With r2SCAN meta-GGA, we obtain for TiSnSe4 in Cmmm an energy of formation of -0.7 eV/atom. With SevenNet-0 (machine-learned potential), we obtain for NbVP2 in Imm2 a volume of 15 Å³/atom. With EAM (force field), we obtain for Co2PdPtCu4 in P4mm (ε_biax = +0.75% in the (001) plane) an energy relative to the unstrained cell of 0.429 meV/atom and a mean in-plane stress, positive in tension of 0.727 GPa. With RPBE, we obtain for 2H-SiGe an energy of formation of 0.1 eV/atom. With r2SCAN meta-GGA, we obtain for TiCu in P-6m2 a volume of 14 Å³/atom. As measured, TiCu (P4/mmm) has a volume of 14.08 Å³/atom (diffraction). With rev-vdW-DF2, we obtain for GeBi2Sb2Te7 in P-3m1 a volume of 32 Å³/atom. With DFT (PBE), we obtain for Al2AsSb in P3m1 (remark: without LO-TO splitting) a top optical phonon of 345 cm-1. Calculations on Zr3GeO8 in C2/m (on the lattice of Sn3GeO8) with DFT (PBE) yield a computed band gap of 2.3 eV. Calculations on NbMoSn2S8 in Pmm2 (ε_biax = +0.75% in the (010) plane) with PBE+D3(BJ) yield a volume of 21 Å³/atom. Calculations on YAlN2 in R3m (at a pressure of 1.5 GPa) with DFT (PBEsol) yield a lattice constant a of 3.363 Å, a lattice constant c of 17.03 Å, a density of 4.298 g/cm³, a mean distance to the nearest neighbour of 1.982 Å and a mean distance from the Y site to its 4 nearest neighbours of 2.188 Å. With DFT (PBEsol), we obtain for MgZn2O3 in P-3m1 (ε_biax = +3% in the (0001) plane) (remark: without LO-TO splitting) a top optical phonon of 530 cm-1. With DFT (PBE), we obtain for Pb2BiNbO6 in P4/mmm an energy of formation of -1.5 eV/atom. Calculations on MoFeB in P-62m (fixed NbFeB cell) with revPBE yield a density of states within about 0.2 eV of the Fermi level of 0.558 states/eV per atom and a spin polarisation near the Fermi level of 9.48 %. Calculations on CdSnS2 in P4/nmm with rev-vdW-DF2 yield a density of 4.150 g/cm³, a mean distance to the nearest neighbour of 2.664 Å, a lattice constant a of 4.986 Å, a lattice constant c of 9.506 Å and a mean distance from the S site to its 4 nearest neighbours of 2.664 Å. With DFT (PBEsol), we obtain for LaYGa2O6 in P4/mmm a computed band gap of 2.9 eV. Calculations on TiO2 in P6222 (fixed GeO2 cell) with DFT (PBEsol) yield a computed smallest direct gap of 4.110 eV. Measurements on unstrained TiO2 (anatase, I41/amd) find a smallest direct gap of 3.98 eV (experiment quoted from earlier work).